| crystal | space group | case | expt. | functional | remark | result |
|---|---|---|---|---|---|---|
| In2Ga2SSe3 | P3m1 | Pb dopant on an In site (site 1 of 2), x_Pb = 25% | - | r2SCAN+D3(BJ) | doubtful | net spin magnetization integrated over the cell 0.216 μB; maximum spin magnetic moment on a single atom 0.030 μB |
| VAlO3 | R-3 | (0001) surface, 13.6 Å film | - | r2SCAN | doubtful: it includes the strain energy of another functional's geometry | specific surface energy 1.89 J m-2 |
| cubic perovskite CsHgF3 | Pm-3m | - | volume 19.09 Å³/atom (diffraction) | PW91 | - | average volume per atom 20.1 Å^3/atom |
| WMoS4 | P-6m2 | - | - | PBE+D3(BJ) | - | Voigt–Reuss–Hill shear modulus 47.64 GPa; E_VRH 114.6 GPa; elastic constant C11 243.0 GPa; elastic constant C12 54.39 GPa; elastic constant C13 10.92 GPa; elastic constant C33 66.29 GPa |
| Ta2VN3 | P-62m | (10-11) surface, 9.6 Å film | - | PBEsol | - | nearest-neighbor distance averaged over all atoms 1.960 angstrom; separation of the film's two opposite outermost atomic planes 8.780 angstrom; shortest interatomic distance 1.866 angstrom |
| β-yttrium disilicate | - | (110) facet, thickness t = 10.7 Å | - | PBEsol | - | electron affinity 2.10 eV |
| Co2GeSi | P21 | (001) surface, 4.5 Å film | - | r2SCAN | - | nearest-neighbor distance averaged over all atoms 2.270 angstrom; separation of the film's two opposite outermost atomic planes 3.701 angstrom; shortest interatomic distance 2.201 angstrom |
| ZrTiC2 | R-3m | - | - | PBE | - | density of states N(E) averaged over approximately E_F ± 0.2 eV 0.151 states/eV per atom; mean Fermi speed 5.530 10⁵ m/s |